When SrAu3 [R-3m] is calculated with WC, the density of electronic states g(E) within roughly 0.2 eV on either side of the Fermi level is 0.318 states/eV per atom and the average electron speed at the Fermi level is 7.734 10⁵ m/s.
When TiMo<sub>2</sub>Cu [F-43m, cubic] is calculated with TPSS, the density of electronic states g(E) within roughly 0.2 eV on either side of the Fermi level is 1.140 states/eV per atom and the average electron speed at the Fermi level is 2.470 10⁵ m/s.
We ran TM on YNi<sub>2</sub>SiP [I4mm, tetragonal] and found that its density of electronic states g(E) within roughly 0.2 eV on either side of the Fermi level is 0.424 states/eV per atom.
We ran r2SCAN-L on Nb<sub>3</sub>Ag<sub>2</sub> [I4/mmm, tetragonal] and found that its density of electronic states g(E) within roughly 0.2 eV on either side of the Fermi level is 0.698 states/eV per atom.
When HfAgCu<sub>4</sub> [F-43m, cubic] is calculated with hybrid DFT (HSE06), the density of electronic states g(E) within roughly 0.2 eV on either side of the Fermi level is 0.399 states/eV per atom, the Hill shear modulus is 64.51 GPa, the Hill-averaged Young's modulus is 167.3 GPa, the elastic stiffness coefficient c<sub>11</sub> is 215.0 GPa, the elastic stiffness coefficient c<sub>12</sub> is 98.25 GPa and the elastic stiffness coefficient c<sub>44</sub> is 68.98 GPa.
When TaZrN [P4/nmm, tetragonal] is calculated with DFT (r2SCAN), the density of electronic states g(E) within roughly 0.2 eV on either side of the Fermi level is 0.573 states/eV per atom, the Hill shear modulus is 68.02 GPa, the Hill-averaged Young's modulus is 183.7 GPa, the elastic stiffness coefficient c<sub>11</sub> is 349.9 GPa, the elastic stiffness coefficient c<sub>12</sub> is 167.7 GPa and the elastic stiffness coefficient c<sub>13</sub> is 139.0 GPa.
We ran HSEsol on SrCuAsF [P4/nmm, tetragonal] and found that its density of electronic states g(E) within roughly 0.2 eV on either side of the Fermi level is 0.285 states/eV per atom.
When TiAg<sub>2</sub>In [F-43m, cubic] (in the unit cell of ZrAg<sub>2</sub>In) is calculated with rMS-RPBEl, the density of electronic states g(E) within roughly 0.2 eV on either side of the Fermi level is 0.656 states/eV per atom and the average electron speed at the Fermi level is 3.042 10⁵ m/s.
We ran hybrid DFT (HSE06) on MgYCu<sub>4</sub> [F-43m, cubic] and found that its density of electronic states g(E) within roughly 0.2 eV on either side of the Fermi level is 0.339 states/eV per atom.
We ran DFT (r2SCAN) on Ga4PBi2Sb [R3m] and found that its density of electronic states g(E) within roughly 0.2 eV on either side of the Fermi level is 0.073 states/eV per atom.
We ran DFT-PBEsol on ordered Ti<sub>0.25</sub>Zr<sub>0.75</sub> [P4/mmm, tetragonal] (in the unit cell of TiTa<sub>3</sub>) and found that its density of electronic states g(E) within roughly 0.2 eV on either side of the Fermi level is 1.244 states/eV per atom, its average electron speed at the Fermi level is 4.025 10⁵ m/s, its ħω_p (directional average) is 6.510 eV, its Drude ħω_p (ab-plane component) is 6.458 eV, its ω<sub>p</sub> ∥ c is 6.612 eV and its direction-averaged ρλ is 5.979 10⁻¹⁶ Ω m².
We ran TM on triiron aluminide (Fe<sub>3</sub>Al) [Fm-3m, cubic] and found that its density of electronic states g(E) within roughly 0.2 eV on either side of the Fermi level is 0.874 states/eV per atom, its average electron speed at the Fermi level is 2.576 10⁵ m/s, its spin polarization near the Fermi level is -50.17 % and its largest on-site spin moment is 2.339 μ_B. In experiments on it, the ordered moment is 2.18 μB (for Fe).
When Fe<sub>2</sub>Ga<sub>2</sub>S<sub>5</sub> [P-3m1, trigonal] (uniaxial ε_[11-20] = +2.4%, ε<sub>⊥</sub> = 0) is calculated with rVV10 (remark: not the ground state), the density of electronic states g(E) within roughly 0.2 eV on either side of the Fermi level is 0.744 states/eV per atom, the spin polarization near the Fermi level is -58.65 %, the largest on-site spin moment is 3.236 μ_B, the elastic strain energy is 2.638 meV atom⁻¹ and the stress along the uniaxial loading direction (positive for tension) is 1.981 GPa.
We ran DFT (r2SCAN) on Ga<sub>3</sub>Al<sub>2</sub>N<sub>3</sub>P<sub>2</sub> [R3m, rhombohedral] and found that its density of electronic states g(E) within roughly 0.2 eV on either side of the Fermi level is 0.056 states/eV per atom.
When Ta4W2Ru3 [P-3m1] is calculated with r2SCAN+SOC, the density of electronic states g(E) within roughly 0.2 eV on either side of the Fermi level is 0.868 states/eV per atom.
We ran hybrid DFT (HSE06) on A15 Mo<sub>3</sub>Pt [Pm-3n, cubic] and found that its density of electronic states g(E) within roughly 0.2 eV on either side of the Fermi level is 0.667 states/eV per atom.
When BaLaPd<sub>2</sub> [P4/mmm, tetragonal] is calculated with WC, the density of electronic states g(E) within roughly 0.2 eV on either side of the Fermi level is 0.560 states/eV per atom and the average electron speed at the Fermi level is 4.616 10⁵ m/s.
When ordered Ge<sub>0.625</sub>Sn<sub>0.375</sub> [R3m, rhombohedral] is calculated with AM05, the density of electronic states g(E) within roughly 0.2 eV on either side of the Fermi level is 0.068 states/eV per atom.
We ran PBEsol+U+SOC on LuPdSn [P-62m, hexagonal] and found that its density of electronic states g(E) within roughly 0.2 eV on either side of the Fermi level is 0.354 states/eV per atom.
When PdCu [R-3m] (on the lattice of PdAg) is calculated with r2SCAN+D3(BJ)-ATM, the density of electronic states g(E) within roughly 0.2 eV on either side of the Fermi level is 0.517 states/eV per atom, the average electron speed at the Fermi level is 6.064 10⁵ m/s, the ħω_p (directional average) is 6.112 eV, the Drude ħω_p (ab-plane component) is 6.293 eV, the ω<sub>p</sub> ∥ c is 5.734 eV and the direction-averaged ρλ is 9.042 10⁻¹⁶ Ω m².
When CdPd<sub>5</sub>As [P4/mmm, tetragonal] is calculated with optB86b-vdW, the density of electronic states g(E) within roughly 0.2 eV on either side of the Fermi level is 0.368 states/eV per atom.
When YNiHgGe<sub>2</sub> [I-4m2, tetragonal] ((001) plane strained biaxially by +2.25%) is calculated with DFT (r2SCAN), the density of electronic states g(E) within roughly 0.2 eV on either side of the Fermi level is 0.271 states/eV per atom, the elastic strain energy is 7.423 meV atom⁻¹ and the average in-plane normal stress (+ tensile, − compressive) is 2.652 GPa.
When Ta3Au [P4/mmm] is calculated with DFT (r2SCAN), the density of electronic states g(E) within roughly 0.2 eV on either side of the Fermi level is 0.862 states/eV per atom, the average electron speed at the Fermi level is 3.928 10⁵ m/s, the Hill shear modulus is 60.87 GPa, the Hill-averaged Young's modulus is 166.3 GPa, the elastic stiffness coefficient c<sub>11</sub> is 267.8 GPa and the elastic stiffness coefficient c<sub>12</sub> is 198.8 GPa.
We ran MS0 on TaMn<sub>4</sub>Os [F-43m, cubic] and found that its density of electronic states g(E) within roughly 0.2 eV on either side of the Fermi level is 0.774 states/eV per atom.
We ran rVV10 on TiAg<sub>2</sub> [Cmmm, orthorhombic] (in the unit cell of TiRu<sub>2</sub>) and found that its density of electronic states g(E) within roughly 0.2 eV on either side of the Fermi level is 0.859 states/eV per atom, its spin polarization near the Fermi level is 17.38 % and its largest on-site spin moment is 0.910 μ_B.
We ran OFR2 on ScIrCoIn [F-43m, cubic] and found that its density of electronic states g(E) within roughly 0.2 eV on either side of the Fermi level is 0.395 states/eV per atom and its average electron speed at the Fermi level is 2.877 10⁵ m/s.
We ran DFT (r2SCAN) on SrCaPt<sub>3</sub>Zn [R3m, rhombohedral] (under 15 GPa) and found that its density of electronic states g(E) within roughly 0.2 eV on either side of the Fermi level is 0.242 states/eV per atom.
When TiZrSn<sub>2</sub>As<sub>2</sub> [P4mm, tetragonal] (in the unit cell of TiZrSn<sub>2</sub>Sb<sub>2</sub>) is calculated with LDA (VWN), the density of electronic states g(E) within roughly 0.2 eV on either side of the Fermi level is 0.565 states/eV per atom.
We ran DFT (r2SCAN) on ordered Ba<sub>0.5</sub>Sr<sub>0.5</sub>F [R-3m, rhombohedral] ((0001) plane strained biaxially by -1.5%) and found that its density of electronic states g(E) within roughly 0.2 eV on either side of the Fermi level is 0.259 states/eV per atom, its average electron speed at the Fermi level is 2.671 10⁵ m/s, its elastic strain energy is 2.976 meV atom⁻¹ and its average in-plane normal stress (+ tensile, − compressive) is -1.133 GPa.
When RhSn [P6<sub>3</sub>/mmc, hexagonal] is calculated with DFT (r2SCAN), the density of electronic states g(E) within roughly 0.2 eV on either side of the Fermi level is 0.358 states/eV per atom, the average electron speed at the Fermi level is 8.160 10⁵ m/s, the ħω_p (directional average) is 6.247 eV, the Drude ħω_p (ab-plane component) is 7.043 eV, the direction-averaged ρλ is 11.52 10⁻¹⁶ Ω m² and the resistivity–mean free path product in the basal plane is 9.223 10⁻¹⁶ Ω m².
We ran PBEsol+SOC on ScZrCoZn [P4mm, tetragonal] (sheared by +4.5% between the [001] and [100] axes) and found that its density of electronic states g(E) within roughly 0.2 eV on either side of the Fermi level is 0.826 states/eV per atom, its largest on-site spin moment is 0.784 μ_B and its largest magnitude of the atomic orbital moment μ<sub>L</sub> is 0.039 μ_B.
When MgCu<sub>2</sub>In [Fm-3m, cubic] is calculated with mBEEF, the density of electronic states g(E) within roughly 0.2 eV on either side of the Fermi level is 0.203 states/eV per atom and the average electron speed at the Fermi level is 13.17 10⁵ m/s.